Computed values

Mg2SiO4 [Fd-3m] by PBE0 → theoretical smallest direct gap 7.378 eV [observed: Mg2SiO4 (forsterite, Pnma): optical gap = 7.5 eV (single crystal, onset of absorption, possibly excitonic, band gap may be higher, optical transmission)]
Ge₂SiN₄ [I4̄2d], +2% equibiaxial strain in (001) by HSE06@PBE → theoretical smallest direct gap 3.864 eV
MoW₂S₄Se₂, two-dimensional (2D) nanosheet, biaxial in-plane strain ε = +2% by HSE06@PBE → theoretical smallest direct gap 2.095 eV
ordered Si₀.₅Sn₀.₅ [Cm], +4.5% [100]/[010] shear strain by PBE0 → theoretical smallest direct gap 0.560 eV
CdY₂S₄ thiospinel, +1.5% equibiaxial strain in (001) by DFT (PBEsol) → theoretical smallest direct gap 0.955 eV
ReW₂NbS₈ [Pmm2], -0.8% uniaxial deformation along [001] by HSE06@PBE → theoretical smallest direct gap 1.726 eV
CoVSi [F4̄3m] by WC → theoretical smallest direct gap 1.022 eV
Li₆TeO₆ [R3̄], +3.6% equibiaxial strain in (0001) by DFT (PBE) → theoretical smallest direct gap 3.239 eV
LaKC₂O₆ [Cm], +1.5% equibiaxial strain in (001) by HSE06@PBE (remark: doubtful) → theoretical smallest direct gap 7.914 eV
ordered LiTa₀.₅Nb₀.₅O₃ [R3̄], +4.5% equibiaxial strain in (0001) by PBE0@PBE → theoretical smallest direct gap 5.245 eV
ordered Ga₀.₇₅Al₀.₂₅P [Amm2], under an applied pressure of 6 GPa by rSCAN → theoretical smallest direct gap 1.855 eV
ordered SnHf₀.₅Zr₀.₅O₃ [P4/mmm] by PBE0@PBE → theoretical smallest direct gap 3.425 eV
PbFBr [P4/nmm] by HSE06@PBE → theoretical smallest direct gap 3.433 eV
BiTeCl [P63mc], +2% biaxial strain in the (0001) plane by PBE+D3(BJ) → theoretical smallest direct gap 1.065 eV [observed: unstrained BiTeCl (polar hexagonal layered, P63mc): band gap = 0.7 eV (optical spectroscopy)]
Ruddlesden-Popper ZrSr₂O₄, -1.5% equibiaxial strain in (001) by GLLB-SC → theoretical smallest direct gap 6.457 eV
ZrGeO₄ [R3̄m], +1.2% [11̄00]/[0001] shear strain by r2SCAN meta-GGA → theoretical smallest direct gap 5.162 eV
ordered MgGe₀.₅Si₀.₅N₂ [Pc] by HSE06@PBE → theoretical smallest direct gap 5.172 eV
GeSi₂N₄ [Imma], +2.4% uniaxial deformation along [100] by DFT (PBEsol) → theoretical smallest direct gap 1.723 eV
SnC [P6₃mc] by HSE06@PBE → theoretical smallest direct gap 1.587 eV
chalcopyrite-type NaPN₂, -2.4% equibiaxial strain in (001) by GW (G0W0@PBEsol) → theoretical smallest direct gap 6.655 eV
ordered BaZr₀.₅Ti₀.₅O₃ [Fm3̄m], under an applied pressure of 15 GPa by HSE06 hybrid DFT → theoretical smallest direct gap 3.952 eV
argutite (GeO₂) by GW (G0W0@PBE) → theoretical smallest direct gap 4.051 eV [observed: band gap = 4.68 eV (rutile, 10 K, optical absorption)]
SnO₂ [Pbca] by HSE06 hybrid DFT → theoretical smallest direct gap 2.948 eV [observed: SnO2 (P42/mnm): band gap = 3.6 eV (bulk)]
spinel CdIn2O4 [Fd-3m] by GLLB-SC → theoretical smallest direct gap 2.674 eV